{"compound": "alpha-CsPbI3", "space_group": "Pm-3m", "system": "at 1 GPa", "method": "PBE", "atomic volume [Å^3/atom]": 49.4, "observed": "CsPbI3 (Pnma) at ambient pressure: volume 47.46 Å³/atom (295 K, diffraction)"}
{"compound": "A15 Nb₃Ir", "system": "-2.4% biaxial strain in the (001) plane", "method": "PET-OMAD-S (machine-learned potential)", "E_strained − E_unstrained [meV per atom]": 25.16, "avg. in-plane stress (+ = tension) [GPa]": -10.56}
{"compound": "HfZrTi₂O₈", "space_group": "I4̄m2", "method": "PBEsol", "atomic volume [Å^3/atom]": 12.1}
{"compound": "Li₂MgPb", "space_group": "Fm3̄m", "system": "on the lattice of Li2CdPb", "method": "PBEsol", "C44 [GPa]": 41.20, "Hill-averaged Poisson ratio": 0.243}
{"compound": "Zr2TiN3", "space_group": "P21/m", "method": "PBEsol", "length of lattice vector a [Å]": 5.448, "b-axis length [Å]": 3.151, "c [Å]": 7.699, "calculated density [g/cm3]": 6.844, "mean NN distance [Å]": 2.183, "conventional-cell β [deg]": 90.06}
{"compound": "SnPbTi₂O₆", "space_group": "P4mm", "method": "PBE", "atomic volume [Å^3/atom]": 14.1}
{"compound": "InGaPSb", "space_group": "R3m", "system": "at 3 GPa", "method": "HSE06@PBE", "theoretical smallest valence-to-conduction band gap at the same k-point [eV]": 0.827}
{"compound": "ordered ZrS₁.₅Se₀.₅", "space_group": "P3m1", "method": "PBE+D3(BJ)", "calculated density [g/cm3]": 4.367, "mean NN distance [Å]": 2.574, "length of lattice vector a [Å]": 3.661, "c [Å]": 11.71, "Zr-site bond length averaged over the 6 nearest neighbours [Å]": 2.586}
{"compound": "TlScTe₂", "space_group": "R3̄m", "method": "PBEsol", "remark": "without LO-TO splitting", "highest optical phonon frequency at Γ [cm⁻¹]": 236}
{"compound": "SiC2", "space_group": "P-3m1", "method": "PBEsol", "length of lattice vector a [Å]": 2.914, "c [Å]": 7.423, "calculated density [g/cm3]": 3.170, "mean NN distance [Å]": 1.631, "shortest Si nearest-neighbour distance [Å]": 1.831, "distance from Si to its farthest first-shell neighbor [Å]": 1.831}
{"compound": "FeNbSe₄", "space_group": "P2/m", "system": "at 2 GPa", "method": "rev-vdW-DF2", "average DOS within approximately ±0.2 eV of the Fermi level [states/eV per atom]": 0.563, "spin polarisation of the electronic states near the Fermi level [%]": -37.73, "largest local magnetic moment (spin contribution) [μB]": 0.747}
{"compound": "In2AlNSb2", "space_group": "P3m1", "method": "MACE-MPA-0 (machine-learned potential)", "minimum optical phonon frequency ω_min at the Γ point (imaginary modes negative) [cm⁻¹]": 29.94}
{"compound": "LiPdGa₂", "space_group": "Fm3̄m", "method": "SevenNet-l3i5 (machine-learned potential)", "atomic volume [Å^3/atom]": 14.9, "observed": "volume 13.87 Å³/atom (diffraction)"}
{"compound": "ordered In₀.₅Ga₀.₅Se", "system": "two-dimensional crystal, +0.75% biaxial strain in its plane", "method": "LAK", "E_strained − E_unstrained [meV per atom]": 0.856, "mean in-plane stress (σxx + σyy)/2 (negative in compression) [N/m]": 0.583}
{"compound": "BaSrNb₂O₆", "space_group": "P4/mmm", "method": "PBE", "minimum optical phonon frequency ω_min at the Γ point (imaginary modes negative) [cm⁻¹]": 67.21}
{"compound": "Ag", "space_group": "R-3m", "method": "r²SCAN", "average DOS within approximately ±0.2 eV of the Fermi level [states/eV per atom]": 0.270, "average Fermi velocity [10⁵ m/s]": 13.63}
{"compound": "RuFeTe₂Se₂", "space_group": "P2/m", "system": "+1.5% biaxial strain in the (100) plane, other dimensions held", "method": "r²SCAN", "remark": "doubtful", "E_strained − E_unstrained [meV per atom]": 7.298, "avg. in-plane stress (+ = tension) [GPa]": 3.888}
{"compound": "FePd₂Pt", "space_group": "Pmmm", "method": "PBE", "net magnetic moment μ [Bohr magnetons per atom]": 0.99}
{"compound": "TiTaRuAl", "space_group": "P4mm", "method": "PET-OMat-S (machine-learned potential)", "C44 [GPa]": 80.12, "Hill-averaged Poisson ratio": 0.317, "speed of sound (longitudinal, polycrystalline) [km/s]": 5.102, "transverse acoustic velocity vT in polycrystalline form [km/s]": 2.642, "Debye temperature ΘD from the average sound velocity [K]": 349.4}
{"compound": "SiSSe", "space_group": "P3m1", "method": "LDA", "mh* (harmonic average over directions) [m0]": 0.513, "Voigt–Reuss–Hill shear modulus [GPa]": 31.30, "Hill-averaged Young's modulus [GPa]": 76.38, "C11 [GPa]": 192.7, "C12 [GPa]": 44.94}
{"compound": "Sc₂InGaB₂N₆", "space_group": "C2", "method": "PET-MAD-S 1.6+D3(BJ) (machine-learned potential)", "ΔHf [eV/atom]": -0.86}
{"compound": "SrAgMnAs₂", "space_group": "I4̄m2", "method": "LAK", "remark": "doubtful: it includes the strain energy of another functional's geometry", "ΔHf [eV/atom]": -0.56}
{"compound": "Cu₂SiO₄", "space_group": "I4₁/amd", "system": "-1.5% uniaxial strain along [001]", "method": "PBEsol", "theoretical band gap [eV]": 0.00}
{"compound": "ZrSi2O6", "space_group": "C2", "system": "+3.6% uniaxial strain along [010]", "method": "PBE0@PBE", "theoretical band gap [eV]": 7.68}